C9H12N2O (P21): calculated and measured properties

Volume. Experiment gives 8.90 Å³/atom (173 K, diffraction). Calculations give 8.26 Å³/atom with r2SCAN+rVV10.